First-principles data

Q: What does LDA give for KSnSb [P63mc]?
A: The C$_{44}$ is 16.10 GPa, the Hill-averaged Poisson ratio is 0.259, the polycrystalline P-wave velocity is 3.179 km s⁻¹, the transverse acoustic velocity v$_T$ in polycrystalline form is 1.813 km s⁻¹ and the Debye temperature from elastic constants is 184.4 K.

Task: estimate the GLLB-SC result for an isolated sheet of BiSbTe$_3$ (double layer, interlayer rotation 180°, Te–Te eclipsed across the interface).
Answer: computed bandgap energy 1.2 eV

Task: estimate the PBE result for Fe$_2$CoNiB$_4$ [No. 6] (superlattice, 2/2 stacking).
Answer: E$_f$ -0.4 eV/atom

Task: estimate the MACE-MPA-0 (machine-learned potential) result for AgPd [No. 156] (superlattice, 4/4 stacking).
Answer: atomic volume 17 Å³ per atom

Q: What does r2SCAN+D3(BJ) give for TiSeS [No. 164] (superlattice, 4/4 stacking) (remark: doubtful)?
A: The density of states within about 0.4 eV of the Fermi energy is 0.204 states/eV per atom.

Task: estimate the rev-vdW-DF2 result for an isolated sheet of cobalt bromide (CoBr$_2$) (bilayer, parallel stacking, Br above subsurface Br).
Answer: ionization potential 6.0 eV

Q: What does PBEsol give for Ga$_4$N$_2$AsP [No. 6] (superlattice, 1/1 stacking)?
A: The atomic volume is 16 Å³ per atom.

Task: estimate the PET-MAD-S 1.6+D3(BJ) (machine-learned potential) result for ordered TiPtGe$_{0.5}$Si$_{0.5}$ [No. 115].
Answer: atomic volume 17 Å³ per atom

Task: estimate the PBEsol result for Hf$_2$ZrSnH$_8$ [No. 166] (superlattice, 2/2 stacking).
Answer: atomic volume 10 Å³ per atom

Task: estimate the PBE+D3(BJ) result for hafnium tetrachloride (HfCl$_4$) [No. 13].
Answer: E$_f$ -2.0 eV/atom
Experimentally, it has a formation enthalpy of -991.6 kJ/mol, or -2.055 eV/atom.

Task: estimate the MACE-MPA-0 (machine-learned potential) result for ordered Zr$_{0.5}$Ti$_{0.5}$N [No. 123] (superlattice, 3/3 stacking).
Answer: atomic volume 11 Å³ per atom

Q: What does PBEsol give for FeW [No. 129] (superlattice, 2/2 stacking) (remark: not the ground state)?
A: The net magnetization is 0.8 μ_B/atom.

Task: estimate the r2SCAN result for an isolated sheet of Bi$_2$SeTe$_2$ (180°-twisted bilayer, Te-on-Se stacking) (remark: doubtful).
Answer: ionization potential 5.2 eV

Q: What does PBE give for NiCuAl [No. 107]?
A: The mass density is 6.779 g/cc, the mean NN distance is 2.484 Å, the cell parameter a is 2.948 Å, the unit cell dimension c is 8.412 Å and the average distance between Ni and its 14 nearest neighbours is 2.674 Å.

Task: estimate the PBE result for CsRbSnCl$_6$ [No. 216] (superlattice, 1/1 stacking).
Answer: atomic volume 33 Å³ per atom

Q: What does PET-OMAD-S (machine-learned potential) give for Cu$_4$TiS$_4$ [No. 121]?
A: The atomic volume is 17 Å³ per atom.

Q: What does PBE+D3(BJ) give for 6R-tantalum(IV) sulfide [No. 160]?
A: The atomic volume is 18 Å³ per atom.
As measured, TaS2 (Fmm2) has a volume of 35.06 Å³/atom (diffraction).

Task: estimate the BLYP result for an isolated sheet of indium monosulfide (InS).
Answer: ionization potential 6.2 eV

Q: What does PET-MAD-S 1.6 (machine-learned potential) give for ordered Cd$_{0.75}$Hg$_{0.25}$Se$_{0.5}$Te$_{0.5}$ [No. 156]?
A: The atomic volume is 32 Å³ per atom.

Task: estimate the r2SCAN+D3(BJ)-ATM result for LaScNb$_2$O$_8$ [No. 8] (remark: doubtful).
Answer: effective mass of electrons 1.52 m_0

Task: estimate the rev-vdW-DF2 result for an isolated sheet of WSeTe (remark: doubtful).
Answer: ionization potential 5.5 eV

Task: estimate the PBE result for Zr$_2$NiPtGe$_2$ [No. 115] (superlattice, 1/1 stacking).
Answer: effective mass of electrons 0.75 m_0

Q: What does rev-vdW-DF2 give for an isolated sheet of GeSb$_2$STe$_3$ (remark: doubtful)?
A: The conduction band minimum below the vacuum level is 4.5 eV.

Task: estimate the optB88-vdW result for CuAu-ordered Al$_{0.5}$Ga$_{0.5}$As.
Answer: hole effective mass (harmonic mean over directions) 0.158 m_0

Task: estimate the HSE06 result for an isolated sheet of germanium carbide (GeC).
Answer: computed min. direct gap 2.885 eV

Q: What does vdW-DF give for Li2MgAg [P4/mmm] (1 + 1 superlattice) (remark: doubtful: it relaxed to a cell whose proportions differ from the given one's by over 8%)?
A: The density of states within about 0.4 eV of the Fermi energy is 0.350 states/eV per atom, the G$_{VRH}$ is 16.97 GPa and the Hill Young's modulus E$_H$ is 43.96 GPa.

Task: estimate the WC result for WB4 [Immm].
Answer: density of states within about 0.4 eV of the Fermi energy 0.103 states/eV per atom

Task: estimate the MACE-MPA-0 (machine-learned potential) result for In$_4$N$_2$SbAs [No. 25] (superlattice, 1/1 stacking).
Answer: atomic volume 23 Å³ per atom

Q: What does PBE give for PtPdSi$_2$ [No. 26]?
A: The atomic volume is 15 Å³ per atom.

Q: What does PET-OMat-S (machine-learned potential) give for Ti$_2$NiCu [No. 129]?
A: The G$_{VRH}$ is 63.38 GPa, the Hill Young's modulus E$_H$ is 164.7 GPa, the C$_{11}$ is 192.1 GPa, the C$_{12}$ is 121.3 GPa, the C$_{13}$ is 99.76 GPa and the C$_{33}$ is 204.4 GPa.
Measurements on Ti2NiCu (amorphous) find a Young's modulus of 93 GPa.

Task: estimate the PBE0@PBE result for an isolated sheet of Si$_3$H.
Answer: ionization potential 5.3 eV

Q: What does PBE+D3(BJ) give for MoWSe2Te2 [P-6m2] (1 + 1 superlattice)?
A: The atomic volume is 22 Å³ per atom.